Computed values

When a Ta-for-Nb substitution in Co6NbTi (P4/mmm) (substituted fraction x = 1/4) is calculated with r²SCAN, the electronic DOS in a window of about ±0.4 eV centered on the Fermi energy is 1.019 states/eV per atom.
When a neutral vacant Se site (site 3 of 4) in Se8TaW3 (Pmm2) (supercell size: 24 atoms) is calculated with optB88-vdW (remark: doubtful), the electronic DOS in a window of about ±0.4 eV centered on the Fermi energy is 0.310 states/eV per atom.
When a neutral vacant O site (next to 2 Zr) in zirconium titanate (ZrTiO4) (Pmc2_1) (24-atom supercell, elemental reference states) is calculated with PBE (remark: doubtful: it includes the strain energy of another functional's geometry), the formation energy E_f is 6.19 eV.
We ran r²SCAN+D3(BJ) on AsGaIn2P2 (100) (Imm2) (8.2 Å thick film) and found that its EA is 3.90 eV.
We ran PBEsol on Sr substituting for Ba in 2H-BaCoO3 (P63/mmc) (16.7% Sr) and found that its electronic DOS in a window of about ±0.4 eV centered on the Fermi energy is 0.444 states/eV per atom, its spin polarisation of the electronic states near the Fermi level is -72.05 %, its total spin magnetic moment of the cell is 6.001 μ_B and its maximum local spin moment is 0.774 μ_B.
When CoFeNi (010) (Imm2) (3.5 Å thick film) is calculated with LDA, the surface energy σ is 3.05 J m-2.
When PtSSe (P2_1/m) is calculated with rev-vdW-DF2 (remark: doubtful), the electronic DOS in a window of about ±0.2 eV centered on the Fermi energy is 0.153 states/eV per atom.
We ran LDA on SSe2TeTi2 (P3m1) and found that its E_form is -1.03 eV/atom.
We ran PBE+D3(BJ) on a Nb-for-Mo substitution (site 4 of 4) in Mo4SSe7 (P3m1) (x_Nb = 25%) and found that its cell parameter a is 3.292 Å, its lattice parameter c is 25.14 Å, its mean dopant–neighbour distance over the 6 closest atoms is 2.569 Å and its change in average atomic volume is 1.601 %.
When AgP2S6Sc (P-31c) is calculated with PBE+D3(BJ), the mean atomic volume is 20.5 A^3/atom. Experiment gives it a volume of 21.28 Å³/atom (diffraction).
When a neutral vacant N site (next to 6 Mo) in Mo3N5W2 (P-6m2) (supercell size: 40 atoms) is calculated with PBEsol, the average nearest-neighbor outward relaxation at the defect site is -0.014 Å and the maximum host-atom displacement is 0.100 Å.
When HgSeTeZn (P3m1) is calculated with LDA (remark: without LO-TO splitting), the maximum zone-center phonon frequency (no LO-TO splitting) is 189 cm-1.
We ran revPBE+D3(BJ) on BrCl3Cs2Li2 (P-4m2) and found that its bulk modulus is 17 GPa.
We ran PBE on Ta2HfAlC2 (P-6m2) and found that its electronic DOS in a window of about ±0.4 eV centered on the Fermi energy is 0.360 states/eV per atom.
When In3Sn (Cmmm) is calculated with PBE, the electronic DOS in a window of about ±0.4 eV centered on the Fermi energy is 0.475 states/eV per atom.
We ran RPBE on a neutral vacant N site (site 5 of 8) in GeN4Si2 (Pm) (supercell size: 28 atoms) (remark: doubtful) and found that its total spin magnetic moment of the cell is 0.458 μ_B and its maximum local spin moment is 0.121 μ_B.
We ran MACE-MPA-0 (machine-learned potential) on AlInN2 (P-4m2) and found that its θD^el is 519.9 K.
When F2KLi (I-42d) is calculated with PBE, the mean atomic volume is 14.8 A^3/atom.
When silicon-I (111) (hydrogen-terminated film, 6.3 Å thick) is calculated with HSE06, the calculated Eg is 2.11 eV. Experiment gives bulk Si (diamond structure, Fd-3m) a band gap of 1.12 eV.
When SeSn3Te2 (10-10) (P-3m1) (7.6 Å thick film) is calculated with HSE06, the calculated lowest direct bandgap is 0.952 eV.
When barium diselenide (BaSe2) (C2/c) is calculated with PBE, the highest zone-center phonon frequency of the computed cell is 218.8 cm-1.
We ran r²SCAN+rVV10 on CsFeS2 (Imm2) and found that its maximum local spin moment is 3.267 μ_B.
We ran SevenNet-l3i5 (machine-learned potential) on the (001) surface of Li2HOI (Pnma) (13.2 Å film) and found that its surface energy σ is 0.21 J m-2.
We ran HSE06+D3(BJ) on the (100) surface of CaMgH4 (P21/m) (5.8 Å film) and found that its ionization energy is 6.40 eV.